Simulation summary

Experiment gives Co3Sn2S2 (rhombohedral shandite, R-3m) an ordered moment of 0.3 μB (for Co, earlier transport measurements as cited). GGA-PBE predicts that Co3Sn2S2 (space group R-3m, #166) (ferromagnetically ordered) has a largest spin moment on one atom of 0.350 μB. r2SCAN+rVV10 predicts that WMoO4 (space group P-6m2, #187) (remark: without LO-TO splitting) has a highest zone-center phonon of 743 cm-1. GGA-PBEsol predicts that Ga2AlP3 (space group I-4m2) (-1.5% biaxial strain in the (001) plane) has a lattice constant a of 3.797 Å, a lattice constant c of 16.56 Å, a density of 3.609 g/cm³, a mean distance to the nearest neighbour of 2.345 Å, a shortest distance from Ga to its first shell of neighbours of 2.343 Å and a longest distance from Ga to its first shell of neighbours of 2.346 Å. GGA-PBEsol gives Ti4C3N (space group R-3m, #166) a density of 5.138 g/cm³, a mean distance to the nearest neighbour of 2.122 Å, a lattice constant a of 3.023 Å, a lattice constant c of 29.58 Å and a mean distance from the Ti site to its 6 nearest neighbours of 2.137 Å. AM05 predicts that FeCoNi2 (space group P-3m1) has a formation energy of 0.01 eV/atom. In the lab, unstrained SiC (4-layer polytype, P63mc) shows a density of 3.2 g/cm³ (ceramic, sintered, mixed 4H/6H, powder with 1.69 wt% O). In the lab, unstrained SiC (4H, P63mc) shows a = 3.074, c = 10.061 Å. GGA-PBEsol gives 4H-silicon carbide (uniaxial strain ε = +0.5% along [0001]) a lattice constant a of 3.076 Å, a lattice constant c of 10.12 Å, a density of 3.210 g/cm³, a mean distance to the nearest neighbour of 1.885 Å, a shortest distance from Si to its first shell of neighbours of 1.884 Å and a longest distance from Si to its first shell of neighbours of 1.901 Å. LAK gives cubic perovskite calcium titanium oxide (at 1.5 GPa) an electron effective mass of 0.62 m_e. WC gives VMnFe4 (space group P-6m2, #187) ((0001)-plane biaxial strain: +3%) (remark: doubtful) a largest spin moment on one atom of 3.181 μB.